Formula	Symmetry	Case	Method	Remark	Result	experiment
Zn5S3SeTe	R3m, No. 160	biaxially strained by +1.5% in the (10-10) plane	BLYP	doubtful: the gap is so narrow that the bands may be crossed or inverted	computed smallest valence-to-conduction band gap at the same k-point 0.053 eV	-
strontium hexafluorogermanate	Fm-3m, No. 225	biaxially strained by +1.2% in the (111) plane	DFT (PBEsol)	-	computed smallest valence-to-conduction band gap at the same k-point 6.247 eV	-
Ga3Al2N5	Imm2, No. 44	-	DFT (PBEsol)	-	computed smallest valence-to-conduction band gap at the same k-point 2.420 eV	Al0.4Ga0.6N (alloy, wurtzite, P63mc): band gap = 4.22 eV (film, 295 K, optical transmission)
MgCuP	P4/nmm, No. 129	-	PBE0	-	computed smallest valence-to-conduction band gap at the same k-point 1.952 eV	-
LaSc2AlN4	R3m, No. 160	-	HSE06 hybrid DFT	-	computed smallest valence-to-conduction band gap at the same k-point 1.502 eV	-
HfZrGe2O8	I-4m2	-0.8% biaxial strain in the (100) plane	DD-r2SCANH	-	computed smallest valence-to-conduction band gap at the same k-point 7.576 eV	-
Zn5S2SeTe2	Cm, No. 8	biaxially strained by -1% in the (001) plane	GW (G0W0@r2SCAN)	-	computed smallest valence-to-conduction band gap at the same k-point 2.256 eV	-
Mo3S5Se	R3, No. 146	fixed Zr3S5Se cell	r2SCAN+rVV10	-	computed smallest valence-to-conduction band gap at the same k-point 0.666 eV	-
CdZn3Se4	R3m	-1.2% biaxial strain in the (11-20) plane	r2SCAN meta-GGA	-	computed smallest valence-to-conduction band gap at the same k-point 1.388 eV	CdZn3Se4 (alloy, F-43m): band gap = 2.46 eV (film, 15 K, photoluminescence)
Rb2Pd3Se4	Fmmm	-	HISS	-	computed smallest valence-to-conduction band gap at the same k-point 2.381 eV	-
Ga3AlAs4	P-4m2, No. 115	-	DD-r2SCANH+SOC	-	computed smallest valence-to-conduction band gap at the same k-point 1.659 eV	Ga0.75Al0.25As (alloy, F-43m): band gap = 1.81 eV (film, 300 K, direct, reflectivity)
InGaS2	Pmn2_1, No. 31	-	DFT (PBEsol)	doubtful: it relaxed to a cell whose proportions differ from the given one's by over 8%	computed smallest valence-to-conduction band gap at the same k-point 1.719 eV	-
Ag2HgZrSTe3	Cm	-	DFT (PBEsol)	doubtful: the gap is so narrow that the bands may be crossed or inverted	computed smallest valence-to-conduction band gap at the same k-point 0.501 eV	-
AgAsF4	P4/mmm, No. 123	-	HSE06 hybrid DFT	-	computed smallest valence-to-conduction band gap at the same k-point 3.421 eV	-
Ba2TiPdO6	Fm-3m	on the lattice of Ba2ZrPdO6	DD-RSH-CAM	-	computed smallest valence-to-conduction band gap at the same k-point 2.057 eV	-
1T-stannic selenide	-	-	HSE06+D3(BJ)	-	computed smallest valence-to-conduction band gap at the same k-point 1.854 eV; median optical transition energy 4.994 eV	smallest direct gap = 1.62 eV (optical measurement)
MgSO4	Pmn21	-	HSE06 hybrid DFT	-	computed smallest valence-to-conduction band gap at the same k-point 8.120 eV	-
MgZn2O3	P3m1, No. 156	biaxially strained by +3% in the (0001) plane	DFT (PBEsol)	-	computed smallest valence-to-conduction band gap at the same k-point 1.128 eV	MgZn2O3 (alloy, P63mc): band gap = 3.99 eV (film, optical transmission)
HgBi2F8	C2/m, No. 12	-	evGW0@PBEsol	-	computed smallest valence-to-conduction band gap at the same k-point 5.959 eV	-
Ga4AlP3As2	R3m, No. 160	biaxially strained by -1.5% in the (10-10) plane	AM05	-	computed smallest valence-to-conduction band gap at the same k-point 1.162 eV	-
diphosphorus trisulfide	Pmn2_1, No. 31	-	rVV10	-	computed smallest valence-to-conduction band gap at the same k-point 2.220 eV	-
CsAuF6	R-3	-1% biaxial strain in the (10-10) plane	r2SCAN meta-GGA	-	computed smallest valence-to-conduction band gap at the same k-point 2.932 eV	-
bismuthinite (bismuth sulphide)	Pnma, No. 62	applied [010]–[100] shear of +1.2%	DD-RSH-CAM	-	computed smallest valence-to-conduction band gap at the same k-point 2.156 eV	Bi2S3 (Pnma): smallest direct gap = 1.7 eV (electrodeposited film)
Cu2InGaO4	C2/m, No. 12	-	DFT (PBEsol)	-	computed smallest valence-to-conduction band gap at the same k-point 0.685 eV	-
InTaSe4	P2/c, No. 13	-	HSE06 hybrid DFT	doubtful	computed smallest valence-to-conduction band gap at the same k-point 0.422 eV	-
B3PAsSb	P3m1, No. 156	+0.8% strain applied along the [0001] axis	r2SCAN meta-GGA	-	computed smallest valence-to-conduction band gap at the same k-point 1.731 eV	-
At2Cl	C2, No. 5	-	HSE06+D3(BJ)	-	computed smallest valence-to-conduction band gap at the same k-point 1.671 eV	-
diantimony trisulfide	P2_1/c, No. 14	biaxially strained by +0.8% in the (010) plane	HSE06+D3(BJ)	-	computed smallest valence-to-conduction band gap at the same k-point 2.390 eV	unstrained Sb2S3 (Pnma): smallest direct gap = 1.72 eV (single crystal, optical absorption)
NaBiHf2O6	Imm2, No. 44	-1% strain applied along the [001] axis	HISS+SOC	-	computed smallest valence-to-conduction band gap at the same k-point 4.676 eV; strain energy per atom 0.788 meV/atom; uniaxial stress (+ tensile, − compressive) -1.825 GPa	-
AlBAs2	P-4m2, No. 115	ε_biax = +1.5% in the (001) plane, all other strains zero	r2SCAN+D3(BJ)	-	computed smallest valence-to-conduction band gap at the same k-point 0.834 eV	-
hexagonal cadmium(II) telluride	-	biaxially strained by +1% in the (11-20) plane	HSE06 hybrid DFT	-	computed smallest valence-to-conduction band gap at the same k-point 1.441 eV; strain energy per atom 1.384 meV/atom; average in-plane normal stress (+ tensile, − compressive) 0.629 GPa	CdTe (P63mc): band gap = 1.47 eV (film, UV-Vis absorption)
InGaAl2N4	Cm, No. 8	-	WC	-	computed smallest valence-to-conduction band gap at the same k-point 1.761 eV	-